BaCdO2 (space group P4/mmm) by DFT-r2SCAN => V/N 17.5 A^3/atom; vs measured: BaCdO2 (Pnma): volume = 16.86 Å³/atom (diffraction)
InSbSSe2 (space group P3m1), -1% uniaxial strain along [11-20] by PET-OMAD-S+D3(BJ) (machine-learned potential) => V/N 23.4 A^3/atom
Cs2ScI5 (space group P4/mmm, tetragonal) by rSCAN => theoretical direct gap Eg,dir 2.300 eV
Ta4VW (space group Pmma, orthorhombic) by LAK => electronic DOS in a window of about ±0.4 eV centered on the Fermi energy 1.138 states/eV per atom
Fe3Zn (space group R-3m, rhombohedral) by PET-OMat-S (machine-learned potential) => min. optical phonon freq. at Γ (imag. as negative) 100.5 cm^-1
AgCu2S2O10 (space group C2/m, monoclinic), 5 GPa by DFT-r2SCAN (remark: doubtful: a label or description may not fit the structure that was computed) => unit cell dimension a 7.426 Å, length of lattice vector b 6.334 Å, length of lattice vector c 7.700 Å, density 4.616 g cm⁻³, average nearest-neighbor distance ⟨dNN⟩ 1.561 Å, d_min(Ag–first shell) 2.185 Å
ZrTaRu2 (space group P4/mmm, tetragonal), uniaxial strain ∥ [100]: +2.4%, transverse dimensions constant by r2SCAN+D3(BJ)-ATM => electronic DOS in a window of about ±0.2 eV centered on the Fermi energy 0.861 states/eV per atom, Fermi velocity averaged over the Fermi surface 3.280 10⁵ m/s, energy relative to the unstrained structure 11.01 meV atom⁻¹, stress along the uniaxial loading direction (positive for tension) 8.337 GPa
Ba3SiSe (space group Imma) by DFT-PBEsol => V/N 41.6 A^3/atom
HfFe4Al8 (space group I4/mmm, tetragonal), 10 GPa by DFT (LDA) => V/N 12.5 A^3/atom
ordered Ge0.125Si0.875 (space group Cm, monoclinic), biaxial ε∥ = -0.8%, (010) plane by DFT-r2SCAN => longest Ge–neighbour distance in the first coordination sphere 2.386 Å, (010) out-of-plane strain 0.389 %
Mn2CoAl (space group F-43m), -1.5% biaxial strain in the (110) plane by PBEsol+SOC => net magnetic moment μ 1.75 Bohr magnetons per atom; vs measured: unstrained Mn2CoAl (inverse Heusler, F-43m): saturation moment per atom = 0.5 μB
MnIr2Al3 (space group P4/mmm, tetragonal) by DFT-PBEsol => electronic DOS in a window of about ±0.2 eV centered on the Fermi energy 0.450 states/eV per atom, spin polarization near EF -72.30 %, largest local spin magnetic moment μ_spin 1.590 μ_B